AlF3 (Fd-3m) / DFT-r2SCAN / bulk modulus 83 GPa [measured: AlF3 (R-3c): bulk modulus 53.06 GPa (powder, 295 K, diamond-anvil X-ray diffraction)]
tetragonal YAgOTe (No. 129) / DFT-r2SCAN / bulk modulus 77 GPa
SnPO3Cl3 (P-1) / DFT-r2SCAN / bulk modulus 6 GPa
MgNi10Fe14O32 (C2/m) / DFT-r2SCAN / bulk modulus 195 GPa
tetragonal lead tetrafluoride (PbF₄) (No. 139) / DFT-r2SCAN / bulk modulus 42 GPa
orthorhombic Zr₂TiN (No. 71) / DFT-r2SCAN / bulk modulus 148 GPa
Ba4Gd3Y5O15 (Pm) / DFT-r2SCAN / bulk modulus 114 GPa
rhombohedral MgTcO₃ (No. 161) / DFT-r2SCAN / bulk modulus 203 GPa
tetragonal MnFeRu₄Sn₂ (No. 123) / DFT-r2SCAN / bulk modulus 210 GPa
orthorhombic La₂FeSn₄ (No. 38) / DFT-r2SCAN / bulk modulus 59 GPa
tetragonal MgNi₆Ga (No. 123) / DFT-PBEsol / bulk modulus 177 GPa
monoclinic Li₂FeF₄ (No. 14) / r2SCAN+U / bulk modulus 87 GPa
rhombohedral ordered PaSe₀.₈S₀.₂ (No. 166), treated as non-magnetic / DFT-r2SCAN / bulk modulus 120 GPa
monoclinic Fe₃Ni₂N (No. 12) / DFT-r2SCAN / bulk modulus 186 GPa
tetragonal VMn₄H₅ (No. 87) / DFT-r2SCAN / bulk modulus 120 GPa
tetragonal VCoPd (No. 107) / DFT-r2SCAN / bulk modulus 178 GPa
V2Cr4Ga3N3 (Cmcm) / DFT-r2SCAN / bulk modulus 148 GPa
Ba2Sr3(BO3)3Cl (C2221) / DFT-r2SCAN / bulk modulus 72 GPa
Cu2SnO4 (I41/amd) / r2SCAN+U / bulk modulus 103 GPa
tetragonal Mg₂CoO₄ (No. 91) / r2SCAN+U / bulk modulus 168 GPa
orthorhombic BiPtIr₂O₆ (No. 65) / DFT-r2SCAN / bulk modulus 230 GPa
orthorhombic ThTc₂O₆ (No. 62) / DFT-r2SCAN / bulk modulus 201 GPa
pyroxmangite (manganese metasilicate) / r2SCAN+U / bulk modulus 99 GPa [measured: MnSiO3 (clinopyroxene P21/c): bulk modulus 102 GPa]
trigonal Y₁₀TiB₁₆O₃ (No. 164) / DFT-r2SCAN / bulk modulus 171 GPa
Mo2Re2H3 (Pbam) / DFT-r2SCAN / bulk modulus 319 GPa
LiNd2OsO6 (P21/c) / DFT-r2SCAN / bulk modulus 123 GPa
tetragonal AgCuFe₂Se₄ (No. 82) / DFT-r2SCAN / bulk modulus 64 GPa
hexagonal FeInO₃ / r2SCAN+U / bulk modulus 188 GPa
triclinic BiOsO₄ (No. 2) / DFT-r2SCAN / bulk modulus 140 GPa
MnTiO2 (I41/amd) / r2SCAN+U / bulk modulus 163 GPa
Mg2Ni2H (Cmce) / DFT-r2SCAN / bulk modulus 97 GPa
trigonal MgAl₂Se₄ (No. 164) / r2SCAN+rVV10 / bulk modulus 37 GPa